DFT results

We ran PET-OMAD-S (machine-learned potential) on Hf4TiTa5Si6 in P3 and found that its bulk modulus is 166 GPa.
We ran rev-vdW-DF2 on MoO3 in Cmcm (+2.4% uniaxial strain along [001]) (remark: doubtful: the gap is so narrow that the bands may be crossed or inverted) and found that its calculated E_gap is 0.03 eV. When unstrained MoO3 (Pnma) is measured, the band gap is 2.9 eV (direct).
When MoP in I41md is calculated with DFT (PBEsol), the bulk modulus is 239 GPa. Experiment gives MoP (WC-type hexagonal, P-6m2) a bulk modulus of 213 GPa (powder, 300 K, high-pressure synchrotron XRD).
When GaBNP in Pm is calculated with r2SCAN meta-GGA, the DOS within ~0.2 eV of EF is 0.051 states/eV per atom.
When a two-dimensional crystal of VWS2Se2 is calculated with DFT (PBE) (remark: doubtful), the vacuum work function is 5.71 eV.
When Co7PtPd6 in P4/mmm (at 16 GPa) is calculated with DFT (PBEsol), the net magnetization is 1.06 μB/atom.
We ran DFT (PBE) on SrMg2CO in P3m1 (remark: doubtful: it includes the strain energy of another functional's geometry) and found that its enthalpy of formation is -0.60 eV per atom.
We ran DFT (PBE) on Ba3SrH6N2Se12 in P-6 (P = 4 GPa) and found that its V/N is 21.4 A^3/atom.
We ran DFT (PBEsol) on PdNi7 in C2/m and found that its enthalpy of formation is 0.03 eV per atom.
When CaMnN2 in P63/mmc (in the ferromagnetic phase) is calculated with DFT (PBE), the net magnetization is 0.74 μB/atom.
We ran DFT (PBE) on Nb3W4Mo in Cmm2 (+2% biaxial strain parallel to (001)) and found that its a is 3.276 Å, its lattice parameter b is 4.637 Å, its c-axis lattice parameter is 18.00 Å, its D_calc is 13.48 g/cm^3, its average nearest-neighbour interatomic distance is 2.753 Å and its shortest bond length from W to its first coordination sphere is 2.711 Å.
When NiAu7 in Fm-3m is calculated with DFT (PBE), the enthalpy of formation is 0.05 eV per atom.
When GeSi5C6 in P3m1 (-3% biaxial strain parallel to (0001)) is calculated with SevenNet-l3i5 (machine-learned potential) (remark: without LO-TO splitting), the highest phonon wavenumber at q = 0 (without LO–TO splitting) is 897 cm-1.
We ran DFT (PBEsol) on HfSnNO in R3m and found that its V/N is 15.7 A^3/atom.
We ran r2SCAN meta-GGA on A15 V3As in Pm-3n ((110)-plane biaxial strain: +1.5%, cell clamped out of plane) and found that its minimum optical phonon frequency ω_min at the Γ point (imaginary modes negative) is 144.8 cm-1.
We ran DFT (PBE) on TiNbRu4Al2 in R-3m (-0.5% biaxial strain parallel to (0001)) and found that its V/N is 14.4 A^3/atom.
We ran GFN1-xTB (tight binding) on MoPtS4 in P-6m2 (remark: doubtful: it relaxed to a cell whose proportions differ from the given one's by over 8%; without LO-TO splitting) and found that its highest phonon wavenumber at q = 0 (without LO–TO splitting) is 354 cm-1.
We ran DFT (PBE) on Ge5SiN8 in F-43m ([001] axis strained by +1.5%, remaining dimensions unchanged) and found that its average nearest-neighbour interatomic distance is 1.908 Å, its shortest bond length from Si to its first coordination sphere is 1.839 Å and its longest Si bond length in the first coordination shell is 1.839 Å.
When Fe2Ta in P63/mmc is calculated with EAM (force field), the V/N is 13.0 A^3/atom.
When ScPb2SbO6 in P4/mmm (+1.2% biaxial strain parallel to (100)) is calculated with r²SCAN+rVV10, the hole eff. mass (directional harmonic avg.) is 0.627 m₀, the strain energy is 3.602 meV/atom and the average in-plane stress (σxx + σyy)/2 (tensile > 0) is 3.548 GPa.
We ran DFT (PBEsol) on NbZrO4 in P-4m2 and found that its DOS within ~0.2 eV of EF is 0.626 states/eV per atom.
When α-quartz SiO2 in P3221 is calculated with non-SCC DFTB (tight binding), the total-energy difference E − E_P213 is -8.39 meV/atom.
We ran rigid-ion Morse (force field) on GeSiO4 in P21/c (-0.5% uniaxial strain along [010]) and found that its strain energy is 0.257 meV/atom and its σ (uniaxial, tension positive) is -1.823 GPa.
When KSrCO3F in P-6m2 (-0.75% uniaxial strain along [0001]) is calculated with r2SCAN meta-GGA (remark: doubtful), the hole eff. mass (directional harmonic avg.) is 2.000 m₀.
We ran DFT (PBE) on AuCu2Sn in Amm2 (-1% biaxial strain parallel to (001)) and found that its a is 4.309 Å, its lattice parameter b is 5.887 Å, its c-axis lattice parameter is 10.43 Å, its D_calc is 11.12 g/cm^3, its average nearest-neighbour interatomic distance is 2.705 Å and its shortest bond length from Sn to its first coordination sphere is 2.782 Å.
When MgZnIn4O8 in F-43m is calculated with DFT (PBEsol), the CBM effective mass is 0.20 m₀.
When TaWC in P3m1 is calculated with r2SCAN meta-GGA, the DOS within ~0.2 eV of EF is 0.319 states/eV per atom, the avg. Fermi velocity vF is 6.962 10⁵ m/s, the Hill shear modulus is 173.3 GPa, the isotropic Young's modulus in the Voigt–Reuss–Hill (VRH) scheme is 435.9 GPa, the c11 is 539.3 GPa and the c12 is 147.6 GPa.
We ran PBEsol+SOC on Th2SbN2 in I4/mmm (at 2 GPa) and found that its DOS within ~0.2 eV of EF is 0.222 states/eV per atom.
When NbWO4 in Cmmm (+2% biaxial strain parallel to (001)) is calculated with DFT (PBE), the DOS within ~0.2 eV of EF is 0.514 states/eV per atom, the strain energy is 14.81 meV/atom and the average in-plane stress (σxx + σyy)/2 (tensile > 0) is 10.01 GPa.
When In5Sb3As2 in I-4m2 (-2.25% biaxial strain in the (001) plane, other dimensions held) is calculated with DFT (PBE), the average nearest-neighbour interatomic distance is 2.732 Å, the shortest bond length from Sb to its first coordination sphere is 2.805 Å and the longest Sb bond length in the first coordination shell is 2.807 Å.
We ran revPBE on fcc Pd and found that its DOS within ~0.2 eV of EF is 2.118 states/eV per atom and its avg. Fermi velocity vF is 2.927 10⁵ m/s.
We ran DFT-LDA on Hf3WO8 in P1 (remark: doubtful: it includes the strain energy of another functional's geometry) and found that its enthalpy of formation is -3.43 eV per atom.